Computed values

MgZn₅S₃Se₃ (P3m1, #156) / hybrid DFT (HSE06) / calculated band-gap energy 2.7 eV
Ga3P2Sb (I-4m2) / DD-PBE0 / calculated band-gap energy 0.8 eV; vs observed: Ga3P2Sb (alloy, F-43m): band gap 1.65 eV (film)